{"compound": "ZrGeO4", "space_group": "Cmmm", "system": "+3% (001) biaxial strain, out-of-plane dimension fixed", "method": "DFT-PBEsol", "remark": "without LO-TO splitting", "highest phonon wavenumber at q = 0 (without LO–TO splitting) [cm⁻¹]": 710, "lab value": "unstrained ZrGeO4 (I41/a): highest zone-centre phonon 802 cm⁻¹ (powder, Raman spectroscopy)"}
{"compound": "BaSrCd2Zn2 intermetallic", "space_group": "P-3m1", "method": "r2SCAN+SOC", "remark": "doubtful", "average DOS within approximately ±0.2 eV of the Fermi level [states/eV per atom]": 0.805}
{"compound": "barium scandium iron oxide (Ba2ScFeO6)", "space_group": "Fm-3m", "method": "DFT-PBEsol", "remark": "not the ground state", "arithmetic mean of the Voigt and Reuss shear moduli [GPa]": 97.15, "E_Hill [GPa]": 242.4, "elastic stiffness coefficient c11 [GPa]": 281.6, "elastic stiffness coefficient c12 [GPa]": 99.51, "elastic stiffness coefficient c44 [GPa]": 101.4, "maximum local spin moment [μB]": 2.184}
{"compound": "NbPd2 intermetallic", "space_group": "Immm", "system": "-3% (100) biaxial strain, out-of-plane dimension fixed", "method": "PET-OMat-S (machine-learned potential)", "softest optical mode frequency at q = 0 (negative if unstable) [cm⁻¹]": 148.5}
{"compound": "calcium magnesium cadmium oxide (CaMgCd2O4)", "space_group": "Cmmm", "method": "v2-sregTM", "average electron effective mass [m₀]": 0.20}
{"compound": "lanthanum copper osmium silicide (La2CuOsSi6)", "space_group": "Amm2", "method": "PET-OMAD-S (machine-learned potential)", "ΔEf [eV/atom]": -0.58}
{"compound": "NiAs-type AlP", "space_group": "P6_3/mmc", "method": "DFT-HSE06", "average DOS within approximately ±0.2 eV of the Fermi level [states/eV per atom]": 0.101}
{"compound": "Si2ZrTiO8", "space_group": "Imm2", "method": "optPBE-vdW", "calculated smallest direct gap [eV]": 1.939}
{"compound": "GeC", "space_group": "P-6m2", "system": "-3% biaxial strain in the (0001) plane", "method": "TM", "calculated smallest direct gap [eV]": 2.016}
{"compound": "NbIr2", "space_group": "I4/mmm", "method": "BLYP", "ΔEf [eV/atom]": -0.28}
{"compound": "Ta2SiC", "space_group": "R-3m", "method": "vdW-DF", "calculated band gap Eg [eV]": 0.00}
{"compound": "Sn2Ge7Si3", "space_group": "P3m1", "system": "under +1.5% shear between [1-100] and [11-20]", "method": "DFT-r2SCAN", "mean nearest-neighbour distance [Å]": 2.453, "shortest center-to-vertex distance in the Si coordination polyhedron [Å]": 2.362, "distance from silicon to the furthest atom in its first coordination sphere [Å]": 2.543}